Calculated properties

PBE+D3(BJ) predicts that Hf2ZrS5Te in P3m1, trigonal ((0001) plane strained biaxially by +2.4%) has a length of lattice vector a of 3.727 angstrom, a unit-cell parameter c of 17.55 angstrom, a density of 5.790 g/cm³, a mean nearest-neighbor separation of 2.595 angstrom, a shortest S nearest-neighbour distance of 2.521 angstrom and a longest S–X distance (X = first-shell neighbor) of 2.584 angstrom.
DFT (PBE) predicts that Ca2Fe2Ge in C2, monoclinic has a length of lattice vector a of 9.291 angstrom, a b-axis lattice constant of 5.732 angstrom, a unit-cell parameter c of 9.011 angstrom and a β (conventional cell) of 120.8 degrees.
DFT (PBE) predicts that ordered CdSe0.5Te0.5 in R3m, rhombohedral has a length of lattice vector a of 4.535 angstrom, a unit-cell parameter c of 22.21 angstrom, a density of 5.432 g/cm³ and a mean nearest-neighbor separation of 2.732 angstrom.
DFT (r2SCAN) predicts that chalcopyrite ZnGeAs2 in I-42d, tetragonal ((001) plane strained biaxially by +4.5%) has a length of lattice vector a of 5.929 angstrom, a unit-cell parameter c of 10.72 angstrom, a density of 5.071 g/cm³, a mean nearest-neighbor separation of 2.480 angstrom, a shortest Ge nearest-neighbour distance of 2.471 angstrom and a longest Ge–X distance (X = first-shell neighbor) of 2.471 angstrom. When unstrained ZnGeAs2 (chalcopyrite, I-42d) is measured, a = 5.672, c = 11.153 Å (298 K) and the density is 5.32 g/cm³.
DFT (PBEsol) gives CuInC2O6 in R-3 a length of lattice vector a of 4.791 angstrom, a unit-cell parameter c of 15.58 angstrom, a density of 4.799 g/cm³, a mean nearest-neighbor separation of 1.476 angstrom, a shortest C nearest-neighbour distance of 1.297 angstrom and a longest C–X distance (X = first-shell neighbor) of 1.297 angstrom.
DFT (PBEsol) predicts that ordered Si0.5Ge0.5 in R3m, rhombohedral has a length of lattice vector a of 7.856 angstrom, a unit-cell parameter c of 9.630 angstrom, a density of 3.899 g/cm³, a mean nearest-neighbor separation of 2.388 angstrom, a shortest Ge nearest-neighbour distance of 2.406 angstrom and a longest Ge–X distance (X = first-shell neighbor) of 2.442 angstrom.
PBE+D3(BJ) predicts that Sn2S3Se in P3m1 (at 1 GPa) has a length of lattice vector a of 3.696 angstrom, a unit-cell parameter c of 11.45 angstrom, a density of 5.058 g/cm³, a mean nearest-neighbor separation of 2.605 angstrom, a shortest Se nearest-neighbour distance of 2.685 angstrom and a longest Se–X distance (X = first-shell neighbor) of 2.685 angstrom.
DFT (PBE) gives Au3Bi3In2Sn in P3m1, trigonal ((0001) plane strained biaxially by +2%) a length of lattice vector a of 4.922 angstrom, a unit-cell parameter c of 11.94 angstrom, a density of 10.38 g/cm³, a mean nearest-neighbor separation of 2.935 angstrom, a shortest Au nearest-neighbour distance of 2.816 angstrom and a longest Au–X distance (X = first-shell neighbor) of 3.162 angstrom.
DFT (PBEsol) gives α-cristobalite SiO2 in P41212 (+0.75% biaxial strain in the (001) plane) a length of lattice vector a of 5.084 angstrom, a unit-cell parameter c of 7.055 angstrom, a density of 2.189 g/cm³, a mean nearest-neighbor separation of 1.620 angstrom, a shortest Si nearest-neighbour distance of 1.620 angstrom and a longest Si–X distance (X = first-shell neighbor) of 1.620 angstrom. Experiment gives unstrained SiO2 (cristobalite, tetragonal, P41212) a density of 2.3 g/cm³. Experiment gives unstrained SiO2 (low cristobalite, P43212) a = 4.97, c = 6.93 Å.
DFT (PBEsol) gives Li2MgMn3O8 in R-3m, rhombohedral (+2.4% strain applied along the [0001] axis) a length of lattice vector a of 5.685 angstrom, a unit-cell parameter c of 14.85 angstrom, a density of 3.966 g/cm³, a mean nearest-neighbor separation of 1.912 angstrom, a shortest Mn nearest-neighbour distance of 1.892 angstrom and a longest Mn–X distance (X = first-shell neighbor) of 1.932 angstrom.
PBE+U gives NiSnP2O8 in Pmc21 a length of lattice vector a of 5.900 angstrom, a b-axis lattice constant of 4.933 angstrom and a unit-cell parameter c of 10.01 angstrom.
DFT (PBEsol) predicts that ordered InP0.6Sb0.4 in Cm, monoclinic ((001) plane strained biaxially by +2.4%) has a length of lattice vector a of 14.68 angstrom, a b-axis lattice constant of 4.442 angstrom, a unit-cell parameter c of 10.60 angstrom, a density of 5.126 g/cm³, a mean nearest-neighbor separation of 2.621 angstrom and a shortest P nearest-neighbour distance of 2.550 angstrom.
DFT (LDA) predicts that CoNi3Si8 in R-3m, rhombohedral (+2% strain applied along the [100] axis) has a length of lattice vector a of 3.819 angstrom, a unit-cell parameter c of 36.76 angstrom, a density of 5.005 g/cm³, a mean nearest-neighbor separation of 2.288 angstrom, a shortest Si nearest-neighbour distance of 2.251 angstrom and a longest Si–X distance (X = first-shell neighbor) of 2.693 angstrom.
DFT (PBE) predicts that Sc3NiC4 in Immm, orthorhombic has a length of lattice vector a of 3.446 angstrom, a b-axis lattice constant of 4.372 angstrom, a unit-cell parameter c of 11.89 angstrom, a density of 4.478 g/cm³ and a mean nearest-neighbor separation of 1.875 angstrom. In experiments on it, a = 3.411, b = 4.391, c = 11.923 Å (single crystal, single-crystal X-ray diffraction, on the paper's own axes).
PBE+D3(BJ) gives ordered W0.5Mo0.5S1.5Se0.5 in Pm, monoclinic a length of lattice vector a of 5.507 angstrom, a b-axis lattice constant of 3.183 angstrom, a unit-cell parameter c of 12.32 angstrom, a density of 6.998 g/cm³, a mean nearest-neighbor separation of 2.422 angstrom and a β (conventional cell) of 90.03 degrees.
DFT (PBE) gives NaSr3BiO6 in R-3c, rhombohedral (-1.2% strain applied along the [1-100] axis) a length of lattice vector a of 10.01 angstrom, a unit-cell parameter c of 11.91 angstrom, a density of 5.653 g/cm³, a mean nearest-neighbor separation of 2.270 angstrom, a shortest Na nearest-neighbour distance of 2.472 angstrom and a longest Na–X distance (X = first-shell neighbor) of 2.500 angstrom.
PBE+D3(BJ) gives Pb2CaI6 in P3m1, trigonal ((0001) plane strained biaxially by +1.5%) a length of lattice vector a of 4.576 angstrom, a unit-cell parameter c of 20.69 angstrom, a density of 5.383 g/cm³, a mean nearest-neighbor separation of 3.210 angstrom, a shortest I nearest-neighbour distance of 3.148 angstrom and a longest I–X distance (X = first-shell neighbor) of 3.241 angstrom.
DFT (LDA) gives GaAl3O6 in R3 a length of lattice vector a of 4.795 angstrom, a unit-cell parameter c of 13.01 angstrom, a density of 4.741 g/cm³ and a mean nearest-neighbor separation of 1.859 angstrom.
DFT (PBE) gives FeIrNi2 in Fm-3m (remark: doubtful) a length of lattice vector a of 5.733 angstrom, a density of 12.88 g/cm³ and a mean nearest-neighbor separation of 2.482 angstrom.
PBE+U predicts that RbCuMnF6 in P-1, triclinic has a length of lattice vector a of 7.002 angstrom, a b-axis lattice constant of 7.394 angstrom and a unit-cell parameter c of 7.481 angstrom.
rVV10 gives ordered Sn0.5Ge0.5S in Pmn2_1, orthorhombic a length of lattice vector a of 3.896 angstrom, a b-axis lattice constant of 11.11 angstrom, a unit-cell parameter c of 4.446 angstrom, a density of 4.409 g/cm³, a mean nearest-neighbor separation of 2.577 angstrom and a shortest S nearest-neighbour distance of 2.477 angstrom.
DFT (PBEsol) gives ordered Ge0.75Si0.25O2 in C2/m, monoclinic (-0.8% strain applied along the [100] axis) a length of lattice vector a of 8.639 angstrom, a b-axis lattice constant of 5.673 angstrom, a unit-cell parameter c of 4.387 angstrom, a density of 5.776 g/cm³, a mean nearest-neighbor separation of 1.824 angstrom and a shortest Si nearest-neighbour distance of 1.784 angstrom.
DFT (PBE) gives TaV2MoO6 in R3 a length of lattice vector a of 4.887 angstrom, a unit-cell parameter c of 15.34 angstrom, a density of 7.453 g/cm³ and a mean nearest-neighbor separation of 2.002 angstrom.
DFT (r2SCAN) gives HgSnCO in R3m a length of lattice vector a of 3.577 angstrom, a unit-cell parameter c of 18.04 angstrom, a density of 8.655 g/cm³ and a mean nearest-neighbor separation of 2.088 angstrom.
DFT (PBE) predicts that ordered W0.8Mo0.2N in Amm2, orthorhombic (+1% strain applied along the [010] axis) has a length of lattice vector a of 2.892 angstrom, a b-axis lattice constant of 2.900 angstrom, a unit-cell parameter c of 24.80 angstrom, a density of 14.39 g/cm³, a mean nearest-neighbor separation of 2.193 angstrom and a shortest Mo nearest-neighbour distance of 2.209 angstrom.
DFT (PBEsol) gives TiTaMoCo9 in P4mm, tetragonal a length of lattice vector a of 3.551 angstrom, a unit-cell parameter c of 10.64 angstrom, a density of 10.59 g/cm³ and a mean nearest-neighbor separation of 2.483 angstrom.
DFT (PBE) predicts that Na8MnAs4 in Fd-3m, cubic has a length of lattice vector a of 13.75 angstrom.
DFT (PBEsol) predicts that LaB2O4Cl in P-1, triclinic (under 12 GPa) has a length of lattice vector a of 4.128 angstrom, a b-axis lattice constant of 6.409 angstrom, a unit-cell parameter c of 7.507 angstrom, a density of 4.619 g/cm³, a mean nearest-neighbor separation of 1.626 angstrom and a shortest La nearest-neighbour distance of 2.344 angstrom. In the lab, LaB2O4Cl (P-1) shows a = 4.235, b = 6.622, c = 8.193 Å (diffraction, on the paper's own axes).
PBE+D3(BJ) gives ordered In0.75Ga0.25Se in Pm, monoclinic (-1.2% strain applied along the [100] axis) a length of lattice vector a of 6.800 angstrom, a b-axis lattice constant of 3.977 angstrom, a unit-cell parameter c of 16.52 angstrom, a density of 5.427 g/cm³, a mean nearest-neighbor separation of 2.584 angstrom and a shortest Se nearest-neighbour distance of 2.478 angstrom.
PBE+U gives Zn2V3FeO8 in C2/m a length of lattice vector a of 10.49 angstrom, a b-axis lattice constant of 6.033 angstrom, a unit-cell parameter c of 6.043 angstrom and a β (conventional cell) of 125.0 degrees.
DFT (PBEsol) predicts that Cu2MnGaTe4 in I-4, tetragonal ((001) plane strained biaxially by -0.8%) has a length of lattice vector a of 5.891 angstrom, a unit-cell parameter c of 12.12 angstrom, a density of 6.016 g/cm³, a mean nearest-neighbor separation of 2.553 angstrom, a shortest Ga nearest-neighbour distance of 2.633 angstrom and a longest Ga–X distance (X = first-shell neighbor) of 2.633 angstrom.
DFT (PBEsol) gives YSc2Al2N5 in R3m, rhombohedral ((0001) plane strained biaxially by -3%) a length of lattice vector a of 3.021 angstrom, a unit-cell parameter c of 38.51 angstrom, a density of 4.958 g/cm³, a mean nearest-neighbor separation of 2.142 angstrom, a shortest Sc nearest-neighbour distance of 2.185 angstrom and a longest Sc–X distance (X = first-shell neighbor) of 2.189 angstrom.